DFT results

Compound & Space group & Case & Theory & Result & lab value \\
\hline
Fe2 Ga2 Te5 & Pmn2₁, orthorhombic & - & r2SCAN+rVV10 & maximum local moment m_max 3.19 Bohr magnetons; magnetic polarization J 0.00 T; energy of the lowest non-ferromagnetic order relative to the ferromagnetic state -123 meV per magnetic atom & - \\
α-quartz GeO₂ & P3₁21, trigonal & - & r2SCAN meta-GGA & enthalpy of formation -1.76 eV/atom & formation enthalpy = -550 kJ/mol (298 K, thermochemical tables) \\
FeZn & P4/mmm & (101) surface & r2SCAN meta-GGA & WF 4.71 eV & - \\
As4 Ba2 Fe3 Ir1(010) surface & Ibam, orthorhombic & - & r2SCAN meta-GGA & surface energy per unit area 0.77 J m⁻² & - \\